- CsLiO (P4/nmm, tetragonal): r²SCAN+rVV10 net magnetic moment 0.00 μB per atom
- ScRhV₂O₈ (C2/m, monoclinic): r2SCAN net magnetic moment 0.00 μB per atom
- cubic AlF₃: r²SCAN+rVV10 net magnetic moment 0.00 μB per atom
- Cu8Sn2Se2S7 (P1): r2SCAN net magnetic moment 0.00 μB per atom
- CaLu₂Se₄ (R-3m, rhombohedral): HSE06+D3 net magnetic moment 0.00 μB per atom
- LiPbF₃ (Amm2, orthorhombic): r2SCAN net magnetic moment 0.00 μB per atom
- Ba₂SrSb₂ (Pnma, orthorhombic): r2SCAN net magnetic moment 0.00 μB per atom
- Ca₂MgNi₂ (R-3, rhombohedral): PBE net magnetic moment 0.00 μB per atom
- 2H delafossite AgAlO₂: r²SCAN+rVV10 net magnetic moment 0.00 μB per atom
- Hf₂Ni₂Sn (P4₂/mnm, tetragonal): r2SCAN net magnetic moment 0.00 μB per atom
- CuAcO₂ (Pnma, orthorhombic): r²SCAN+rVV10 net magnetic moment 0.00 μB per atom
- ThU₃Re₈ (Cm, monoclinic): r2SCAN (remark: the magnetic order is undecided) net magnetic moment 0.41 μB per atom
- EuCd2P2 (P-3m1): r2SCAN (remark: the magnetic order is undecided) net magnetic moment 1.40 μB per atom [observed: saturation moment per atom = 1.38 μB (trigonal CaAl2Si2-type, 1.8 K, magnetometry)]
- Ir₃Zn (Imm2, orthorhombic): r2SCAN net magnetic moment 0.00 μB per atom
- UO₂Br₂ (Cmce, orthorhombic): r²SCAN+rVV10 net magnetic moment 0.00 μB per atom
- GeAs₂Te₄ (R-3m, rhombohedral): r²SCAN+rVV10 net magnetic moment 0.00 μB per atom
- GaSbO₄ (P2/c, monoclinic): r2SCAN net magnetic moment 0.00 μB per atom
- Mg3Co2O6 (C2/m): r2SCAN net magnetic moment 0.00 μB per atom
- defect chalcopyrite HgAl₂S₄: r2SCAN net magnetic moment 0.00 μB per atom
- PbZn₄Sn₃O₁₂ (R3c, rhombohedral): r²SCAN+rVV10 net magnetic moment 0.00 μB per atom
- double perovskite Ba₂CaTeO₆: r2SCAN net magnetic moment 0.00 μB per atom
- PrYThAl₄ (Imm2, orthorhombic): r2SCAN (remark: 4f moments left out) net magnetic moment 0.13 μB per atom
- HoPdCu₄ (Cmmm, orthorhombic): r2SCAN (remark: 4f moments left out) net magnetic moment 0.00 μB per atom
- Nb₂TcRhAs₂ (Pmn2₁, orthorhombic): r2SCAN net magnetic moment 0.00 μB per atom